CoCu2In4 (space group R-3m)
functional: r2SCAN
density of states within about 0.2 eV of the Fermi energy: 0.349 states/eV per atom
spin polarization P close to the Fermi level: 9.11 %
largest on-site spin moment: 1.772 μB

Rh2Pd3 (space group R-3m), at 8 GPa
functional: r2SCAN
ΔV/V: -3.296 %

D022 VPt3 (space group I4/mmm), spins alternating (001) planes
functional: PBEsol
net magnetic moment μ: 0.00 μB/atom
measured: VPt3 (I4/mmm): saturation moment per atom = 0.025 μB (4.2 K, high-field magnetization to 150 kOe)

Y3Co7Ru2 (space group R-3m)
functional: r2SCAN
mass per unit volume: 7.938 g/cm³
mean distance to the closest neighbouring atom: 2.597 Å
lattice constant a: 5.117 Å
unit cell dimension c: 24.40 Å
average distance from the Ru site to its 12 nearest neighbors: 2.748 Å

RuCo2NiAl4 (space group P4/mmm)
functional: PBEsol
minimum optical phonon frequency ω_min at the Γ point (imaginary modes negative): 159.9 cm-1

CS2 (space group P4_2/mnm)
functional: mBEEF
CBM effective mass: 1.79 mₑ

Cr3AgSe8 (space group C2/m), spins ferromagnetic
functional: r2SCAN
average volume per atom: 23.9 Å3/atom

Zr2InB (space group R-3m)
functional: HISS
calculated bandgap energy: 0.00 eV